{"compound": "TaNi5Zn2", "space_group": "I4/mmm", "method": "PBEsol", "D_calc [g/cm3]": 10.74, "E_compound − E_competing phases [meV per atom]": -9, "Fermi-level density of states [per eV per atom]": 0.35}
{"compound": "cubic lanthanum oxide", "space_group": "Ia-3", "method": "r2SCAN", "D_calc [g/cm3]": 5.88, "E_compound − E_competing phases [meV per atom]": -443, "atomization energy per atom [eV/atom]": 6.96, "expt.": "density = 5.898 g/cm³ (cubic); La2O3 (P-3m1): cohesive energy = 7.03 eV per atom (with the zero-point motion left in, extrapolated to 0 K, from enthalpies of formation and atomisation)"}
{"compound": "ordered Hg0.5Cd0.5Te", "space_group": "R3m", "method": "r²SCAN+rVV10", "D_calc [g/cm3]": 6.80, "E_compound − E_competing phases [meV per atom]": 4, "atomization energy per atom [eV/atom]": 2.10}
{"compound": "Hf3Ga2N", "space_group": "P4132", "method": "r2SCAN", "D_calc [g/cm3]": 12.06, "E_compound − E_competing phases [meV per atom]": 141, "atomization energy per atom [eV/atom]": 5.83, "Fermi-level density of states [per eV per atom]": 0.56}
{"compound": "Nd5Mg2", "space_group": "C2/c", "method": "r²SCAN+rVV10", "D_calc [g/cm3]": 5.81, "E_compound − E_competing phases [meV per atom]": 37, "Fermi-level density of states [per eV per atom]": 1.13}
{"compound": "Cu2InS3", "space_group": "Fdd2", "method": "r2SCAN", "D_calc [g/cm3]": 4.73, "E_compound − E_competing phases [meV per atom]": -5, "atomization energy per atom [eV/atom]": 3.71, "Fermi-level density of states [per eV per atom]": 0.45}
{"compound": "Ge5Te6", "space_group": "R-3m", "method": "r2SCAN", "D_calc [g/cm3]": 6.13, "E_compound − E_competing phases [meV per atom]": 43, "atomization energy per atom [eV/atom]": 3.02, "Fermi-level density of states [per eV per atom]": 0.53}
{"compound": "Pt5ZnGe", "space_group": "P4/mmm", "method": "r2SCAN", "D_calc [g/cm3]": 16.91, "E_compound − E_competing phases [meV per atom]": 16, "atomization energy per atom [eV/atom]": 5.20, "Fermi-level density of states [per eV per atom]": 0.61}
{"compound": "BaCdSbF", "space_group": "P4/nmm", "method": "r²SCAN+rVV10", "D_calc [g/cm3]": 6.36, "E_compound − E_competing phases [meV per atom]": -37, "atomization energy per atom [eV/atom]": 3.86}
{"compound": "LaC", "space_group": "I4/mmm", "method": "r²SCAN+rVV10", "D_calc [g/cm3]": 6.20, "E_compound − E_competing phases [meV per atom]": 514, "atomization energy per atom [eV/atom]": 5.74, "Fermi-level density of states [per eV per atom]": 0.70}
{"compound": "CuGaAl4Se8", "space_group": "P-4", "method": "r2SCAN", "D_calc [g/cm3]": 4.36, "E_compound − E_competing phases [meV per atom]": 14, "atomization energy per atom [eV/atom]": 3.82}
{"compound": "ThPt2Ge2", "space_group": "P4/nmm", "method": "r2SCAN", "D_calc [g/cm3]": 13.38, "E_compound − E_competing phases [meV per atom]": -59, "atomization energy per atom [eV/atom]": 6.00, "Fermi-level density of states [per eV per atom]": 0.34}
{"compound": "MoBe", "space_group": "Cmcm", "method": "r2SCAN", "D_calc [g/cm3]": 7.54, "E_compound − E_competing phases [meV per atom]": 25, "atomization energy per atom [eV/atom]": 4.94, "Fermi-level density of states [per eV per atom]": 0.17}
{"compound": "SrPdAu4", "space_group": "P-6m2", "method": "r2SCAN", "D_calc [g/cm3]": 13.13, "E_compound − E_competing phases [meV per atom]": -19, "atomization energy per atom [eV/atom]": 3.77, "Fermi-level density of states [per eV per atom]": 0.27}
{"compound": "Co3Ge", "space_group": "P63/mmc", "method": "r2SCAN", "D_calc [g/cm3]": 9.19, "E_compound − E_competing phases [meV per atom]": 117, "atomization energy per atom [eV/atom]": 4.43, "Fermi-level density of states [per eV per atom]": 0.82}
{"compound": "Li2CuW2O8", "space_group": "P-1", "method": "r²SCAN+U", "D_calc [g/cm3]": 6.85, "E_compound − E_competing phases [meV per atom]": -12}
{"compound": "Zr3Co3Al", "space_group": "Cmcm", "method": "r2SCAN", "D_calc [g/cm3]": 7.10, "E_compound − E_competing phases [meV per atom]": 84, "atomization energy per atom [eV/atom]": 5.30, "Fermi-level density of states [per eV per atom]": 0.67}
{"compound": "Bi2MgMnO6", "space_group": "R3", "method": "r²SCAN+U", "D_calc [g/cm3]": 8.24, "E_compound − E_competing phases [meV per atom]": 11}
{"compound": "HgSnS3", "space_group": "P21/m", "method": "r2SCAN", "D_calc [g/cm3]": 5.66, "E_compound − E_competing phases [meV per atom]": 41, "atomization energy per atom [eV/atom]": 2.87}
{"compound": "CdZnGe2P4", "space_group": "I-4", "method": "r²SCAN+rVV10", "D_calc [g/cm3]": 4.43, "E_compound − E_competing phases [meV per atom]": 12, "atomization energy per atom [eV/atom]": 3.37}
{"compound": "Li5NiMn2O8", "space_group": "C2/m", "method": "r²SCAN+U", "D_calc [g/cm3]": 4.17, "E_compound − E_competing phases [meV per atom]": 34}
{"compound": "brownmillerite Sr2In2O5", "space_group": "Ima2", "method": "r2SCAN", "D_calc [g/cm3]": 5.73, "E_compound − E_competing phases [meV per atom]": 46, "atomization energy per atom [eV/atom]": 4.87}
{"compound": "ZnBeTe2", "space_group": "I-42d", "method": "r2SCAN", "D_calc [g/cm3]": 5.38, "E_compound − E_competing phases [meV per atom]": 7, "atomization energy per atom [eV/atom]": 2.96}
{"compound": "La3Pd7Ge4", "space_group": "C2/m", "method": "r2SCAN", "D_calc [g/cm3]": 8.97, "E_compound − E_competing phases [meV per atom]": 34, "atomization energy per atom [eV/atom]": 4.85, "Fermi-level density of states [per eV per atom]": 0.48}